tetragonal Rb3BrI2 in P4/mmm, tetragonal, (110) surface, t_film = 12.1 Å
functional: PBEsol
ionisation energy: 5.09 eV

monoclinic Si2GeN4 in P21/m, monoclinic, (010) surface, t_film = 5.9 Å
functional: LDA
ionisation energy: 6.43 eV

rock-salt tin monotelluride in Fm-3m, cubic, (001) surface, t_film = 6.3 Å
functional: PBEsol
ionisation energy: 3.91 eV

rhombohedral PbSi9 in R3m, rhombohedral, (11-20) surface, t_film = 5.9 Å
functional: PBE
ionisation energy: 4.13 eV

Cd5S3SeTe in R3m, (11-20) surface, 6.4 Å film
functional: PBEsol
ionisation energy: 5.64 eV

tetragonal lanthanum aluminum oxide in I4/mcm, tetragonal, (100) surface, t_film = 10.8 Å
functional: LAK
ionisation energy: 6.45 eV

beta-tin(IV) nitride, (0001) surface, t_film = 8.6 Å
functional: r2SCAN
ionisation energy: 5.94 eV
experiment: Sn3N4 (Fd-3m): ionisation energy = 5.9 eV (film)

YSc4N5 in I4/m, (110) surface, 20.4 Å film
functional: PBEsol
ionisation energy: 3.91 eV

monoclinic Bi2Sb2Se3Te3 in Cm, monoclinic, two-dimensional (2D) nanosheet, layer number N = 1
functional: vdW-DF-C09
remark: doubtful
ionisation energy: 5.81 eV

rhombohedral BiSnSbTe4 in R3m, rhombohedral, two-dimensional (2D) nanosheet, layer number N = 1
functional: LDA
remark: doubtful
ionisation energy: 5.16 eV

orthorhombic lead(II) selenide in Cmcm, orthorhombic, two-dimensional (2D) nanosheet, layer number N = 1
functional: PBE
ionisation energy: 4.45 eV

tetragonal SnGeO4 in I-4m2, tetragonal, (100) surface, t_film = 3.9 Å
functional: r2SCAN
ionisation energy: 7.98 eV

trigonal ScAlO3 in P3m1, trigonal, two-dimensional (2D) nanosheet, layer number N = 1
functional: PBE+D3(BJ)
remark: doubtful
ionisation energy: 8.75 eV

CuPt-type Ga2AsSb, (11-20) surface, t_film = 8.5 Å
functional: PBE+D3
ionisation energy: 4.72 eV

rhombohedral Ga5PAs4 in R3m, rhombohedral, (11-20) surface, t_film = 8.1 Å
functional: HSE06
ionisation energy: 5.46 eV

rhombohedral Mg2PBr in R3m, rhombohedral, (11-20) surface, t_film = 8.5 Å
functional: PBE
ionisation energy: 5.22 eV

rhombohedral InCuSTe in R3m, rhombohedral, (11-20) surface, t_film = 8.4 Å
functional: PBEsol
ionisation energy: 4.86 eV

InTe, Sn substituting for In in a sheet, 1 in 18
functional: HSE06
ionisation energy: 4.22 eV

1T-hafnium(IV) selenide, two-dimensional (2D) nanosheet, layer number N = 1
functional: PBE
ionisation energy: 5.48 eV

MoReS2Te2 in Imm2, (110) surface, 10.1 Å film
functional: r2SCAN
ionisation energy: 4.75 eV

wurtzite AlN in P63mc, (10-10) surface, 5.4 Å film
functional: rSCAN
ionisation energy: 5.99 eV
experiment: AlN (P63mc): ionisation energy = 9.5 eV (air-exposed epitaxial film, unchanged after sputter and anneal, synchrotron ARUPS)

Zn2MgTe3, (100)-oriented slab, film thickness ~11 Å, {110}-oriented with respect to the parent cubic axes, Se in place of the outermost Te
functional: PBE+D4
ionisation energy: 5.42 eV

monoclinic MnP2SnS6 in C2, monoclinic, two-dimensional (2D) nanosheet, layer number N = 1
functional: r²SCAN+rVV10
ionisation energy: 5.77 eV

monoclinic indium tribromide in C2/m, monoclinic, two-dimensional (2D) nanosheet, layer number N = 1
functional: LAK
ionisation energy: 7.73 eV